First-principles data

hexagonal GaZr2N (space group P63/mmc, No. 194) was studied in LDA, where its density of states within about 0.4 eV of the Fermi level equals 0.359 states/eV per atom. A thin (110)-oriented layer of Ag4Zr (thickness ≈ 14 Å, indexed as {210} in the underlying cubic cell) was studied in MVS, where its density of states within about 0.2 eV of the Fermi level equals 0.407 states/eV per atom. tetragonal Ni4PdPtFe6 (space group P4mm, No. 99) was studied in TM, where its density of states within about 0.4 eV of the Fermi level equals 0.697 states/eV per atom, its spin polarisation near the Fermi level equals -49.38 % and its largest spin moment on one atom equals 2.791 μB. Within r²SCAN+SOC, tetragonal Pb2Pt (space group I4/mcm, No. 140) is found to have a calculated band gap of 0.00 eV. AlSb (space group F-43m) was studied in HSE06, where its calculated widest gap near the Fermi level equals 1.768 eV and its calculated gap between filled and empty levels equals 1.768 eV. In the lab, AlSb (F-43m) shows a band gap of 1.6 eV (zincblende, 0 K). The point defect Li_Mg in orthorhombic PtLaMg2 (space group Cmcm, No. 63) (1 of 12 replaced) was studied in r²SCAN+SOC, where its density of states within about 0.4 eV of the Fermi level equals 0.549 states/eV per atom. Within HSE03, the (100) tetragonal ordered CdSe0.8Te0.2 surface (space group I-4, No. 82) (9.7 Å thick) is found to have a calculated band gap of 1.57 eV. Experiment gives CdSe0.8Te0.2 (alloy, P63mc) a band gap of 1.56 eV (film, optical absorption). Within PBEsol, orthorhombic ordered Sr0.5Ca0.5Se1.5S0.5 (space group Aem2, No. 39) is found to have a bulk modulus of 51 GPa.